CsRbPtI6 in F-43m, -2.4% (111) biaxial strain; CHGNet 0.3.0 (machine-learned potential); E_strained − E_unstrained 2.267 meV per atom; ⟨σ∥⟩ (tension positive) -0.378 GPa
IrSe2 (iridium diselenide) in P-3m1, +1.2% (0001) biaxial strain; PBE+D3(BJ); lattice parameter along the a axis 3.722 Å; c 4.928 Å; density ρ 9.832 g/cm^3; mean NN distance 2.499 Å; shortest Ir nearest-neighbour distance 2.499 Å; distance from Ir to its farthest first-shell neighbor 2.499 Å
orthorhombic perovskite rubidium niobate, (001) in-plane biaxial strain of +2%, no out-of-plane cell relaxation; DFT (PBEsol); E_strained − E_unstrained 10.34 meV per atom; ⟨σ∥⟩ (tension positive) 6.168 GPa
Ag2CuSn in Pmm2, +3% (010) biaxial strain; DFT (PBE); lattice parameter along the a axis 4.859 Å; b 5.825 Å; c 5.226 Å; density ρ 8.935 g/cm^3; mean NN distance 2.889 Å; shortest Ag nearest-neighbour distance 2.880 Å
tetragonal tungsten disilicide, +2% (001) biaxial strain; DFT (PBEsol); electronic DOS in a window of about ±0.2 eV centered on the Fermi energy 0.087 states/eV per atom; E_strained − E_unstrained 16.76 meV per atom; ⟨σ∥⟩ (tension positive) 9.781 GPa
Rb2FeNiF6 in R3m; PBE+U; largest on-site spin moment 3.770 Bohr magnetons
EuBi2O4Br in P4/mmm; DFT (PBE); lattice parameter along the a axis 3.949 Å; c 9.414 Å; density ρ 8.073 g/cm^3; mean NN distance 2.443 Å; vs experiment: a = 3.901, c = 9.179 Å (diffraction)
LuYTi2O6 in P4/mmm; r2SCAN meta-GGA; V/N 11.4 A^3/atom